DFT results

Sb₂SeSTe in P2/m, two-dimensional structure, 3-layer slab | HSE06@PBE | ionization energy 5.47 eV
Ge₂SSe in Pmc2₁, two-dimensional structure, 1L | HSE06@PBE | ionization energy 4.91 eV; vs measured: Ge2SSe (alloy, Pnma): ionisation energy 5.6 eV (XPS)
Janus PtSSe in P3m1, two-dimensional structure, 2-layer slab | PBE+D3(BJ) (remark: doubtful) | ionization energy 5.67 eV
(101̄0)-oriented 4H-silicon carbide surface, 8.0 Å thick hydrogen-passivated film | GGA-PBE | ionization energy 5.02 eV
(100)-oriented AlGaO₃ surface in Pmn2₁, thickness t = 9.2 Å | HSEsol (remark: doubtful: the cells may differ in a second way, such as a distortion that only some of them made, so their differences needn't come from the stated change) | ionization energy 8.14 eV
rutile GeO2 in P42/mnm, (100) surface, 13.3 Å film | PBE+D3(BJ) | ionization energy 8.29 eV
HfZrO4 in Pmmn, (100) surface, 7.2 Å film | HSE06@PBE | ionization energy 7.17 eV
MoWS4 in C2/m, sheet, 2 layers | HSE | ionization energy 5.79 eV